Simulation summary

According to HSE06 with spin-orbit coupling, Ge2As2Te5 (P-3m1, trigonal) has a valley splitting at the valence band maximum (HSE06) of 0.000 meV, a Rashba-like share of the spin pattern at the bottom of the conduction band (HSE06 hybrid functional) of 0.00 % and a Rashba contribution to the spin texture at the valence band edge (HSE06) of 0.00 %.
At the r2SCAN level, the Pb2GeTa4O13(101) surface (P2_1, monoclinic) shows a valence band maximum below the vacuum level of 6.13 eV.
According to derived from Eliashberg theory (on r2SCAN's linear response, with PBEsol's spin-orbit correction), HfTi2N2 (Immm, orthorhombic) has a pair-breaking current density in the absence of defects of 2 MA/cm².
According to G0W0@r2SCAN, YCuSi2 (Cmcm, orthorhombic) (start: r²SCAN) has a G0W0 quasiparticle lifetime of electrons 2 eV above the Fermi level of 13.2 fs, an electron IMFP at 2 eV (G0W0) of 8.1 nm, a quasihole lifetime at 2 eV from one-shot GW of 15.1 fs, an inelastic mean free path (IMFP) of 2 eV holes from G₀W₀ of 8.3 nm and an electron IMFP at 5 eV (G0W0) of 1.4 nm.
At the r2SCANh level, ScInMoO6 (Pbcn, orthorhombic) shows a heat of formation of -2.48 eV atom⁻¹.
According to r2SCAN, Li2Ge3B12 (P4_2/mmc, tetragonal) has a density of 3.69 g/cm3, an energy relative to competing phases of 207 meV per atom, an E_coh per atom of 5.21 eV atom⁻¹ and a density of states at the Fermi level of 0.01 per eV per atom.
According to r2SCAN+rVV10, HfGe2N4 (P-3m1, trigonal) has a calculated direct band gap of 1.77 eV.
According to r2SCAN, Ti5C4O (I4/m, tetragonal) has a density of 5.01 g/cm3, an energy relative to competing phases of 1 meV per atom, an E_coh per atom of 7.08 eV atom⁻¹ and a density of states at the Fermi level of 0.28 per eV per atom.
According to r2SCAN, WRe2N (P-6m2, hexagonal) has an E_coh per atom of 7.12 eV atom⁻¹ and a density of states at the Fermi level of 0.298 per eV per atom.
At the HSE06 level, Sn5TeS4 (Cmc21) shows a calculated direct band gap of 0.92 eV.
At the r2SCAN+rVV10 level, InGaN2 (Pmc21) shows a modulus of elasticity in shear of 77 GPa and a modulus of elasticity of 201 GPa.
At the r2SCAN level, La2PdO4 (Cmce, orthorhombic) (no spin) shows a mean atomic volume of 15.1 Å³ per atom. In the lab, La2PdO4 (I4/mmm) shows a volume of 14.82 Å³/atom (diffraction).
According to Ziman's formula (on r2SCAN's electron-phonon coupling, with PBEsol's spin-orbit correction), ZrTaN (P4/nmm, tetragonal) has a phonon-limited TCR at 300 K (r2SCAN, including any SOC correction) of 0.410 % per K.
According to r2SCAN+rVV10, the ZrTaAsS(10-12) surface (P3m1, trigonal) has a surface energy σ of 1.98 J/m2.
According to linear response in PBEsol, Hf3Ti2NbN6 (C2/m, monoclinic) has a λ of 0.88.
According to r2SCAN, Li3Ta2NbIr3Ga3 (P3m1, trigonal) has a modulus of elasticity in shear of 92 GPa and a modulus of elasticity of 238 GPa.
According to r2SCAN, Gd2Fe3Ni7 (Cmmm, orthorhombic) has a density of 8.84 g/cm3, an energy relative to competing phases of 30 meV per atom, an E_coh per atom of 4.77 eV atom⁻¹ and a density of states at the Fermi level of 0.75 per eV per atom.
According to r2SCAN+rVV10, the K2CuInSb2(010) surface (Ibam, orthorhombic) has a work function φ of 1.88 eV.
At the HSE06+D3 level, ordered In0.5Ga0.5Se (P6_3mc, hexagonal) shows a mean atomic volume of 25.9 Å³ per atom.
According to r2SCAN, of the electrons alone, at long wavelengths, Li4Al2Ti5Nb4O25 (P1) has a n_max − n_min of 0.078 and a refraction index of 2.185.
At the r2SCAN+rVV10 level, Ag3Sn2Si3P6 (I-43m, cubic) shows a mean atomic volume of 19.9 Å³ per atom. In experiments on it, the volume is 19.60 Å³/atom (diffraction).
At the HSE06 level, Ga4As4H4IBr3 (Pm) shows a calculated Eg of 1.55 eV.
According to r2SCAN, ordered In0.25Ga0.75N (P-43m, cubic) has a density of 6.39 g/cm3, an energy relative to competing phases of 55 meV per atom and an E_coh per atom of 4.22 eV atom⁻¹.
According to AMSET without the carriers' screening of phonons (r2SCAN's bands fitted to HSE06's, with spin-orbit coupling), CdTe2 (Pa-3) (temperature: 900, bands: hse06, carriers: electrons, doping: 19) has an n-type Seebeck coefficient S (10¹⁹ cm⁻³, 900 K, AMSET) of -467 μV/K, an AMSET-calculated power factor (PF) at 900 K, maximised over electron concentration of 16.1 μW/(cm K²), a (S²σ)_max along the best-performing axis (n-type, T = 900 K, AMSET) of 16.1 μW/(cm K²), a ratio of the maximum n-type power factor along the best axis to the worst-axis power factor at the same carrier concentration (AMSET, 900 K) of 1.0 and a maximum figure of merit zT under electron doping at 900 K using an assumed lattice thermal conductivity of 1.05.
According to r2SCAN, Ta3Zn3N (Fd-3m) has a mean atomic volume of 13.8 Å³ per atom.
According to r2SCAN+rVV10, the KBaCu2Sb2(121) surface (Pnnm, orthorhombic) has a work function φ of 3.68 eV.
According to r2SCAN, FeIr8 (I4/mmm, tetragonal) has a calculated Eg of 0.00 eV.
At the r2SCAN level, LaInN2 (R-3m, rhombohedral) shows a modulus of elasticity in shear of 47 GPa and a modulus of elasticity of 128 GPa.
According to r2SCAN, Ir2Pt3P10 (P2_1/c, monoclinic) has a mean atomic volume of 15.6 Å³ per atom.
At the r2SCAN+rVV10 level, GeBr4 (P2_1/c, monoclinic) shows a mean atomic volume of 33.4 Å³ per atom. Experiment gives it a volume of 34.68 Å³/atom (93 K, diffraction).
At the r2SCAN level, CoFe3S4 (I-42m, tetragonal) shows a heat of formation of -0.50 eV atom⁻¹.
According to LDA, YB (P63/mmc) has a modulus of elasticity in shear of 43 GPa and a modulus of elasticity of 110 GPa.